YZn2Ge [#123] (+1.6% (001) biaxial strain) was studied in HSE06, where its average volume per atom equals 19.4 Å³/atom. Within PET-OMat-S+D3(BJ) (machine-learned potential), KGaGeSeS3 [#1] is found to have an average volume per atom of 27.2 Å³/atom. Within r²SCAN, SiO2 [C2221] (at 4 GPa) is found to have an average volume per atom of 12.9 Å³/atom. As measured, SiO2 (C2221) at ambient pressure has a volume of 15.08 Å³/atom (diffraction). MnAu4 [#87] was studied in MACE-MPA-0 (machine-learned potential), where its average volume per atom equals 17.5 Å³/atom. Within AM05, TiO [#189] is found to have an average volume per atom of 10.1 Å³/atom. In the lab, TiO (Fm-3m) shows a volume of 9.11 Å³/atom (diffraction). Ti2Te [#139] was studied in PBEsol, where its average volume per atom equals 17.7 Å³/atom. Within r²SCAN, CuLuSe2 [#156] is found to have an average volume per atom of 26.5 Å³/atom. LaZrPd2Sb2 [P-3m1] was studied in HSE06, where its average volume per atom equals 22.4 Å³/atom. Within HSE06, ScRuGa [#189] is found to have an average volume per atom of 16.1 Å³/atom. KCuC2 [P4/mmm] was studied in PBEsol, where its average volume per atom equals 21.9 Å³/atom. As measured, KCuC2 (P42/mmc) has a volume of 22.92 Å³/atom (diffraction). HfTiSe2Te2 [#6] (+1.5% (100) biaxial strain) was studied in r²SCAN+rVV10, where its average volume per atom equals 27.0 Å³/atom. Within r²SCAN, Ta4AlGe [#97] is found to have an average volume per atom of 16.8 Å³/atom. LaLuV2O8 [#119] (+1% (001) biaxial strain) was studied in r²SCAN+rVV10, where its average volume per atom equals 14.0 Å³/atom. Within MS2, Sr2AgAl [#123] is found to have an average volume per atom of 30.2 Å³/atom. Within WC, RuS2 [#136] is found to have an average volume per atom of 17.2 Å³/atom. Experimentally, RuS2 (Pa-3) has a volume of 14.72 Å³/atom (diffraction). Within r²SCAN+D3(BJ), Y4PdZn2Al [#166] is found to have an average volume per atom of 22.1 Å³/atom. BeZn2Te3 [#156] (external pressure of 1 GPa) was studied in r²SCAN+SOC, where its average volume per atom equals 26.1 Å³/atom. Within r²SCAN, Cd3ZnTe4 [Amm2] (-3% uniaxial strain along [100]) is found to have an average volume per atom of 33.1 Å³/atom. Ti2Mo [#12] was studied in EAM (force field) (remark: doubtful), where its average volume per atom equals 16.8 Å³/atom. Within PBEsol, Nb2FeMn [Fm-3m] is found to have an average volume per atom of 13.9 Å³/atom. P [#166] (external pressure of 6 GPa) was studied in LDA, where its average volume per atom equals 16.6 Å³/atom. When P (Cmce) at ambient pressure is measured, the volume is 19.03 Å³/atom (293 K, diffraction). Within MACE-MPA-0 (machine-learned potential), CsKPdBr4 [#119] is found to have an average volume per atom of 42.4 Å³/atom. Cs2GeCl5I [#107] was studied in PET-MAD-S 1.6+D3(BJ) (machine-learned potential), where its average volume per atom equals 31.7 Å³/atom. Within TM, KInC2O6 [#148] (-0.8% (0001) biaxial strain) is found to have an average volume per atom of 13.1 Å³/atom.